Simulation summary

When MgRuO4 [P2/c, monoclinic] is calculated with MACE-MPA-0 (machine-learned potential), the Voigt–Reuss–Hill shear modulus is 48.69 GPa, the isotropic Young's modulus in the Voigt–Reuss–Hill (VRH) scheme is 127.9 GPa, the Poisson's ratio νH in the Hill approximation is 0.313, the polycrystalline longitudinal sound velocity is 6.173 km s⁻¹, the transverse sound velocity vt of the polycrystalline aggregate is 3.220 km s⁻¹ and the Debye temperature (elastic) is 480.0 K.
We ran r²SCAN+SOC on the TaRh3 (0001) surface [P6_3/mmc, hexagonal] (d_slab = 4.4 Å) and found that its surface energy per unit area is 2.39 J m-2.
We ran DFT-r2SCAN on the (110) surface of ScNiSn [F-43m] (4.3 Å film) and found that its vacuum work function is 3.81 eV.
We ran DFT-HSE06 on GeSi2 [P2/m] and found that its calculated largest spacing between adjacent energy levels near the Fermi level is 1.097 eV and its calculated E_gap (HOMO-LUMO) is 1.097 eV.
When a neutral H_i center in HfTi3VN5 [Cm, monoclinic] (cell size N_atoms = 30) is calculated with mBEEF, the average DOS within approximately ±0.4 eV of the Fermi level is 0.381 states/eV per atom.
We ran HSEsol on A15 W and found that its average DOS within approximately ±0.4 eV of the Fermi level is 0.263 states/eV per atom.
We ran HISS on the BaReF6 (11-20) surface [R-3m, rhombohedral] (d_slab = 7.5 Å) and found that its calculated band gap is 5.16 eV.
We ran DFT-HSE06 on the Mg4Sc5Rh (110) surface [P4/mmm, tetragonal] (d_slab = 9.2 Å) and found that its vacuum work function is 3.44 eV.
When Sr2ScSbO6 [C2/m] is calculated with DFT-PBEsol, the calculated largest spacing between adjacent energy levels near the Fermi level is 3.680 eV and the calculated E_gap (HOMO-LUMO) is 3.680 eV.
When PuSb [Fm-3m, cubic] is calculated with PBEsol+SOC, the average DOS within approximately ±0.4 eV of the Fermi level is 2.700 states/eV per atom, the maximum local spin moment is 4.626 μ_B and the largest magnitude of the atomic orbital moment μL is 3.002 μ_B. When it is measured, the ordered moment is 0.75 μB (single crystal, for Pu, neutron diffraction).
We ran r²SCAN+rVV10 on a neutral Cl vacancy (site 1 of 3) in MoOCl3 [C2] (30-atom cell) and found that its total spin moment per cell is 7 μ_B.
When FePd6In [P4/mmm, tetragonal] is calculated with DFT-PBEsol, the average DOS within approximately ±0.4 eV of the Fermi level is 0.793 states/eV per atom, the spin polarisation near the Fermi level is -15.03 % and the maximum local spin moment is 3.295 μ_B.
We ran BEEF-vdW on a Ga_Ru center in Ru (1 in every 36 substituted) and found that its average DOS within approximately ±0.4 eV of the Fermi level is 0.913 states/eV per atom.
We ran DFT-r2SCAN on the CaRhNiSi2 (100) surface [I-4m2, tetragonal] (d_slab = 4.0 Å) and found that its average nearest-neighbor distance ⟨dNN⟩ is 2.407 Å, its height difference between the highest and lowest nuclei in the film is 2.547 Å and its shortest interatomic contact is 2.244 Å.
When a vanadium substitutional on molybdenum in NbMoAlC [P6_3mc, hexagonal] (1 in every 8 substituted) is calculated with DFT-r2SCAN, the cell length a is 3.065 Å, the c lattice constant is 13.58 Å, the doped-site bond distance d_avg, averaged over the 3 nearest neighbours is 2.034 Å and the relative change in volume per atom is -0.552 %.
When the BaMg3Ga2 (100) surface [C2/m, monoclinic] (d_slab = 7.7 Å) is calculated with DFT-PBEsol, the average DOS within approximately ±0.2 eV of the Fermi level is 0.578 states/eV per atom.
When PtCu4 [I4/mmm, tetragonal] is calculated with SevenNet-l3i5 (machine-learned potential) (remark: doubtful: it relaxed to a cell whose proportions differ from the given one's by over 8%), the bulk modulus K is 163 GPa.
When a neutral V_C center in Si11C [P-4m2, tetragonal] (cell size N_atoms = 48) is calculated with DFT-r2SCAN, the average displacement of first-nearest-neighbor atoms away from the defect site is 0.072 Å and the largest host-atom relaxation distance is 0.317 Å.
We ran DFT-r2SCAN on MnFeAl2 [I-4m2] and found that its cell length a is 3.663 Å and its c lattice constant is 7.945 Å.
We ran DFT-r2SCAN on M-YNbO4 and found that its cell length a is 7.075 Å, its unit cell dimension b is 10.98 Å and its c lattice constant is 5.090 Å. Experiment gives YNbO4 (C2/c) a = 7.645, b = 10.999, c = 5.317 Å (structure refinement by Weitzel & Schröcke, on the paper's own axes).
We ran DFT-r2SCAN on Sc4GaTe2Se [P2/m] and found that its average DOS within approximately ±0.4 eV of the Fermi level is 0.384 states/eV per atom.
When a neutral H_i center in HfZrCTe [P6_3mc, hexagonal] (cell size N_atoms = 32) is calculated with DFT-r2SCAN, the largest host-atom relaxation distance is 0.238 Å.
When PdNiGe [P4/nmm] is calculated with SCAN, the average DOS within approximately ±0.4 eV of the Fermi level is 0.210 states/eV per atom.
When Mo substituting for V in SrAgVO4 [P21/m] (1 in 4) is calculated with DFT-HSE06 (remark: doubtful: it relaxed to a cell whose proportions differ from the given one's by over 8%), the calculated largest spacing between adjacent energy levels near the Fermi level is 2.573 eV, the calculated E_gap (HOMO-LUMO) is 1.282 eV, the total spin moment per cell is 1 μ_B and the maximum local spin moment is 0.487 μ_B.
When Ti6CN3 [P2_1/m, monoclinic] is calculated with DFT-PBEsol, the min. optical phonon freq. at Γ (imag. as negative) is 152.2 1/cm.
We ran DFT-PBEsol on a Hg_Cu center in 2H beta-CuCNS (1 in every 8 substituted) (remark: doubtful) and found that its total spin moment per cell is 0.101 μ_B and its maximum local spin moment is 0.019 μ_B.
We ran DFT-r2SCAN on SnGeSe4 [C2/c] and found that its mh* (harmonic average over directions) is 0.403 m_e.
We ran DD-RSH-CAM on Ca substituting for Nb in ferroelectric LiNbO3 [R3c] (1 in 8) and found that its calculated E_gap (HOMO-LUMO) is 4.066 eV, its total spin moment per cell is 3 μ_B and its maximum local spin moment is 0.758 μ_B.
We ran r²SCAN+rVV10 on ZrMoS2Te2 [P3m1] and found that its average DOS within approximately ±0.4 eV of the Fermi level is 0.360 states/eV per atom.
When the Mn2Pd6Ag (100) surface [C2/m, monoclinic] (d_slab = 16.4 Å) is calculated with DFT-PBEsol (remark: not the ground state), the average DOS within approximately ±0.2 eV of the Fermi level is 0.757 states/eV per atom, the spin polarisation near the Fermi level is 2.89 % and the maximum local spin moment is 4.141 μ_B.
We ran DFT-HSE06 on Ga substituting for As (4-fold site) in Sr2MgRh4As3 [C222] (1 in 9) and found that its ΔE_sub is 0.48 eV.
When Ta substituting for V in Ti2V2GeSi [P4mm] (1 in 8) is calculated with PET-OMat-S (machine-learned potential), the ΔE_sub is 0.45 eV.